First-principles data

[HISS] Co₃FePt (space group P2₁/m, #11), +1.5% biaxial strain in the (001) plane, other dimensions held (remark: doubtful: the cells may be in different spin or electronic states, so their differences needn't come from the stated change): magnetic moment = 1.92 μB per atom
[r2SCAN meta-GGA] cubic perovskite strontium ferrate(IV) (space group Pm3̄m, #221), -1% biaxial strain in the (111) plane: magnetic moment = 0.77 μB per atom [observed: unstrained SrFeO3 (Pm-3m): saturation moment per atom = 0.7 μB (in a saturating field, 4 K, pulsed-field magnetization along [111])]